Benchmark for Li2Pt (P6/mmm)

Lattice constant c: calculated: PBEsol 2.647 Å | expt.: 2.655 Å (diffraction); 2.661 Å (diffraction); 2.663 Å (powder X-ray diffraction)
Lattice constant a: calculated: PBEsol 4.138 Å | expt.: 4.2 Å (diffraction); 4.186 Å (diffraction); 4.189 Å (powder X-ray diffraction)
Volume: calculated: PET-MAD-S 1.6 (machine-learned potential) 13.34 Å³/atom; PBE 13.62 Å³/atom; PET-OMat-S (machine-learned potential) 13.52 Å³/atom; PBEsol 13.12 Å³/atom; WC 13.38 Å³/atom; r²SCAN 13.32 Å³/atom; LDA 12.85 Å³/atom; HSE06 13.4 Å³/atom | expt.: 13.46 Å³/atom (diffraction)